{"formula": "AgLiO", "sg": "P-42m", "xc": "DFT-PBE", "remark": "without LO-TO splitting", "highest zone-center phonon frequency [cm-1]": 705}
{"formula": "LiO3W", "sg": "R-3c", "case": "in the unit cell of LiOsO3", "xc": "DFT-PBEsol", "mean distance to the nearest neighbour [Å]": 1.927, "mean distance from the W site to its 6 nearest neighbours [Å]": 1.923}
{"formula": "cubic SrF2", "sg": "Fm-3m", "case": "-0.5% biaxial strain in the (110) plane", "experiment": "unstrained SrF2 (Fm-3m): static permittivity = 6.48", "xc": "DFT-r2SCAN", "static dielectric constant": 7}
{"formula": "CdCs6NiO2", "sg": "P-6m2", "case": "-0.5% equibiaxial strain in (10-10)", "xc": "DFT-PBE", "net magnetic moment [μB/atom]": 0.0}
{"formula": "Al15Ga3Gd2Pd6", "sg": "R32", "xc": "PBE+U", "lattice constant a [Å]": 7.527, "lattice constant c [Å]": 28.59}
{"formula": "Co3Mn", "sg": "P-6m2", "xc": "DFT-PBE", "volume [Å³/atom]": 11}
{"formula": "Al8As7P", "sg": "Pmm2", "xc": "DFT-PBEsol", "static dielectric constant": 11}
{"formula": "Bi5Sb3Te12", "sg": "Pm", "xc": "GFN1-xTB (tight binding)", "remark": "doubtful: it relaxed to a cell whose proportions differ from the given one's by over 8%", "lowest optical phonon at the zone centre (negative if imaginary) [cm⁻¹]": 19.98}
{"formula": "A15 GeNb3", "xc": "WC", "density of states within about 0.2 eV of the Fermi level [states/eV per atom]": 1.340}
{"formula": "CuNbO3", "sg": "R-3c", "experiment": "CuNbO3 (C2/m): volume = 13.54 Å³/atom (diffraction)", "xc": "SevenNet-0+D3(BJ) (machine-learned potential)", "volume [Å³/atom]": 11}
{"formula": "Nb3Ru4Ti", "sg": "Cmmm", "case": "[100] axis strained uniaxially by +1%", "xc": "DFT-PBEsol", "calculated band gap [eV]": 0.0}
{"formula": "GeSi3", "sg": "Fmm2", "xc": "DFT-HSE06", "calculated smallest direct gap [eV]": 0.928}